Computed values

hexagonal PtZn3 (space group P-6m2) by rSCAN => density of states within about 0.2 eV of the Fermi level 0.349 states/eV per atom, mean Fermi velocity 7.974 10⁵ m/s
tetragonal ordered Rb2S0.5Se0.5 (space group P4/mmm) by HSE06 => calculated smallest direct gap 2.793 eV
PtAg2CuAl4 (space group P3m1) by MS2 (remark: doubtful: it includes the strain energy of another functional's geometry) => formation energy -0.34 eV per atom
cinnabar (HgS) by optB86b-vdW => volume 24.0 Å³ per atom [experimental value: volume = 23.55 Å³/atom (diffraction)]
trigonal ordered MgSe0.5Te0.5 (space group P3m1) by r2SCAN0 => calculated band gap 3.62 eV
orthorhombic FrCsPtH2 (space group Cmcm) by HLE17 => mean electron effective mass 0.43 electron masses
rhombohedral Ga3AlB3N7 (space group R3m), at 4 GPa by PBEsol => volume 8.7 Å³ per atom
Cu3Sc3SiSe8 (space group P-4), -2.4% biaxial strain in the (001) plane by PET-OMAD-S (machine-learned potential) => volume 23.6 Å³ per atom
cubic Ba2ZrSnO6 (space group Fm-3m) by HSE06+BSE => refractive index at 589 nm with excitons 2.155
Ca3SeC3 (space group Cmmm), +0.5% uniaxial strain along [010] by PBEsol (remark: without LO-TO splitting) => highest zone-center phonon frequency 1669 cm⁻¹
hexagonal LiRh (space group P-6m2) by HSE06 (remark: without LO-TO splitting) => highest zone-center phonon frequency 428 cm⁻¹
orthorhombic BaTiO3 (space group Amm2), +2.25% shear strain between [100] and [001] by r2SCAN => energy relative to the unstrained cell 1.734 meV/atom, shear stress 2.238 GPa
1T-TaS2, +2.4% biaxial strain in the (0001) plane by r2SCAN+D3(BJ) => density of states within about 0.2 eV of the Fermi level 0.589 states/eV per atom, mean Fermi velocity 4.849 10⁵ m/s, energy relative to the unstrained cell 14.13 meV/atom, mean in-plane stress, positive in tension 4.576 GPa
Hg2ZnSeTe2 (space group Imm2), -1.2% uniaxial strain along [100] by PBEsol => lowest optical phonon at the zone centre (negative if imaginary) 17.86 cm⁻¹
Lu2NS (space group R3m) by HSE06 => lowest optical phonon at the zone centre (negative if imaginary) 112.1 cm⁻¹
rhombohedral ordered Sr0.5Ca0.5Cl (space group R-3m) by PBEsol => bulk modulus 26 GPa